We ran HSE06 on Mn2PtGe [P4/mmm] (-1.2% uniaxial strain along [100]) and found that its net magnetic moment is 2.14 μB per atom.
We ran WC on Fe2Mn3Ni [C2/m] (on the lattice of Fe2Pd3Ni) and found that its net magnetic moment is 2.64 μB per atom.
When Mn5Hg3S8 [P3m1] is calculated with WC (remark: not the ground state), the net magnetic moment is 1.56 μB per atom.
We ran HSE12 on L12 Ni3Co [Pm-3m] and found that its net magnetic moment is 1.05 μB per atom. In experiments on Ni3Co (alloy, Fm-3m), the saturation moment per atom is 0.9625 μB (magnetic induction).
We ran PBEsol on VCrO2 [R-3m] (on the lattice of VMoO2) and found that its net magnetic moment is 0.75 μB per atom.
When CrPt4Pd [Pmmm] is calculated with HSE06, the net magnetic moment is 0.31 μB per atom.
We ran PBEsol on GdCuOSe [P4/nmm] and found that its net magnetic moment is 1.75 μB per atom.
We ran PBEsol on cobalt thiogallate (CoGa2S4) [I-4] and found that its net magnetic moment is 0.43 μB per atom.
When NiFeSe2 [P-4m2] is calculated with HSE06 (remark: not the ground state), the net magnetic moment is 1.00 μB per atom.
When Co4N [Pm-3m] is calculated with LDA, the net magnetic moment is 1.20 μB per atom.
We ran rMGGAC on MgFeGa [I4mm] (remark: not the ground state) and found that its net magnetic moment is 0.69 μB per atom.
When WCu3 [Pm-3m] is calculated with HSE06, the net magnetic moment is 0.51 μB per atom.
We ran HSE06 on BaSrLaRuO6 [R3] (+3% uniaxial strain along [11-20], other dimensions held) (remark: not the ground state) and found that its net magnetic moment is 0.30 μB per atom.
We ran BEEF-vdW on TiVS4 [P2/m] (remark: doubtful: it relaxed to a cell whose proportions differ from the given one's by over 8%) and found that its net magnetic moment is 0.17 μB per atom.
We ran SOGGA on Ti2Fe3S4 [Cm] and found that its net magnetic moment is 0.62 μB per atom.
We ran HSE06 on TaFeIr2 [I-4m2] (on the lattice of CrFeIr2) and found that its net magnetic moment is 0.86 μB per atom.
When HfFe4Pd [F-43m] is calculated with TM, the net magnetic moment is 1.44 μB per atom.
When YMnRuSi2 [I-4m2] is calculated with r2SCAN, the net magnetic moment is 0.56 μB per atom.
When Mn2Pb3Se2Te3 [R3m] is calculated with r2SCAN (remark: not the ground state), the net magnetic moment is 1.00 μB per atom.
We ran mBEEF on Fe2Co [P-3m1] (+3% biaxial strain in the (0001) plane) and found that its net magnetic moment is 2.42 μB per atom.
When YCo4Ga [F-43m] (-2% uniaxial strain along [001]) is calculated with r2SCAN, the net magnetic moment is 1.07 μB per atom. Experimentally, unstrained YCo4Ga (alloy, P6/mmm) has a saturation moment per atom of 0.7167 μB (4 K, magnetisation to 9 T).
When Mg3MnFe2Pt6 [Cmmm] is calculated with r2SCAN+rVV10 (remark: not the ground state), the net magnetic moment is 1.02 μB per atom.
We ran r2SCAN+rVV10 on Co4Al2InGe [Pmmm] and found that its net magnetic moment is 0.28 μB per atom.
We ran HSE06 on HfV2O4 [I4_1/amd] and found that its net magnetic moment is 0.00 μB per atom.
When TaTi2Fe3Co3Si3 [Imm2] is calculated with rVV10, the net magnetic moment is 0.33 μB per atom.
We ran WC on LiNi2IO6 [R3] and found that its net magnetic moment is 0.00 μB per atom.
We ran LDA+SOC on Ni2AuCu [Cmmm] and found that its net magnetic moment is 0.10 μB per atom.
We ran mTASK on Mn2OSe [I-42d] (on the lattice of Cd2OSe) and found that its net magnetic moment is 2.50 μB per atom.
We ran rSCAN on Cu2AlBiO6 [R3] and found that its net magnetic moment is 0.20 μB per atom.
When chalcopyrite AgFeSe2 [I-42d] is calculated with HSE06, the net magnetic moment is 0.00 μB per atom.
When MnGaGe [P4/nmm] (-1.6% uniaxial strain along [100]) is calculated with PBEsol, the net magnetic moment is 0.57 μB per atom. When unstrained MnGaGe (P4/nmm) is measured, the net moment is 0.553 μB/atom (at 4.2 K, from the saturation magnetisation).
We ran PBEsol+SOC on MoFe4 [I4/m] and found that its net magnetic moment is 1.68 μB per atom.